In experiments on Ni (Fm-3m) at ambient pressure, the volume is 10.94 Å³/atom (293 K, diffraction). Within DFT-LDA, Ni (I4/mmm) (at 8 GPa) is found to have an average volume per atom of 9.8 Å³ per atom. CdIn₂HfO₆ (P6̄m2, #187) was studied in DFT (PBE), where its mass per unit volume equals 7.107 g/cm³, its average nearest-neighbor distance equals 2.091 angstrom, its unit-cell parameter a equals 3.565 angstrom, its lattice parameter c equals 13.09 angstrom and its avg. NN distance at the Cd site (5 neighbors) equals 2.244 angstrom.